Simulation summary

BEEF-vdW predicts that Tl3TaS4 (space group I-43m) has a ΔE_f of -0.8 eV atom⁻¹.
DFT (PBEsol) gives C15 YFe₂ a ΔE_f of -0.1 eV atom⁻¹.
In experiments on Ca2MgSi2O7 (P-421m), the formation enthalpy is -3876.9 kJ/mol (298 K). BLYP gives Ca2MgSi2O7 (space group P-421m) a ΔE_f of -3.1 eV atom⁻¹.
Experimentally, OsSe2 (Pa-3) has a formation enthalpy of -136 kJ/mol (powder, 298 K, torsion effusion decomposition pressures). PET-OMATPES (a learned potential that was trained on r²SCAN), at its own relaxed structure and not DFT's gives osmium diselenide (OsSe₂) (space group Pa3̄) a ΔE_f of -0.3 eV atom⁻¹.